Computed values

Compound & Symmetry & System & Method & Result & measured \\
\hline
rhombohedral Ni3Pt & R-3m & - & MACE-MPA-0 (machine-learned potential) & volume 12.4 Å³/atom & - \\
orthorhombic Sr2ScNiO5 & Ima2 & - & PBE+U & magnetic moment 0.00 μB/atom & - \\
SnGe2C3 & Imm2 & - & GGA-PBEsol & theoretical band gap 1.26 eV & - \\
orthorhombic Zr2GeO6 & Immm & using the Zr2NbO6 cell parameters & GGA-PBE & theoretical smallest direct gap 0.719 eV & - \\
orthorhombic Nb7MoN8 & Pmm2 & (010) in-plane biaxial strain of +1.6% & MACE-MPA-0 (machine-learned potential) & volume 11.1 Å³/atom & - \\
rhombohedral CdZn4S5 & R3m & - & SCAN & hole mass (harmonic mean over directions) 0.581 m_e & - \\
hexagonal gallium phosphide & P6_3mc & pressurized to 10 GPa & r2SCAN+D4 & lowest optical phonon at the zone centre (negative if imaginary) 69.08 cm⁻¹; mean electronic relative permittivity 8.919 & GaP (F-43m) at ambient pressure: electronic permittivity 9.11 \\
orthorhombic In2AlN3 & Cmc2_1 & biaxially strained by -2.4% in the (100) plane, cell otherwise fixed & PW91 & electron effective mass 0.14 m_e & - \\
tetragonal SnPbGe2 & P-4m2 & - & vdW-DF-cx & formation energy 0.16 eV/atom & - \\
orthorhombic TiSnO4 & Cmmm & - & GGA-PBE & theoretical band gap 1.61 eV & - \\
cubic FePtPd2 & Fm-3m & - & EAM (force field) & lowest optical phonon at the zone centre (negative if imaginary) 150.2 cm⁻¹ & - \\
Li3BiO4 & Pmn21 & - & PET-OMAD-S (machine-learned potential) & bulk modulus 58 GPa & - \\
tetragonal MgAg5Cd4 & P4/mmm & - & PET-OMAD-S (machine-learned potential) & volume 18.0 Å³/atom & - \\
HfTiO4 & Pmn21 & -3.6% biaxial strain in the (010) plane, other dimensions held & GGA-PBEsol & theoretical smallest direct gap 3.945 eV & - \\
LaTe3 & - & sheet & GGA-PBEsol & density of states within about 0.2 eV of the Fermi level 0.223 states/eV per atom & - \\
orthorhombic KScSn2O6 & Pmm2 & - & GGA-PBE & volume 14.1 Å³/atom & - \\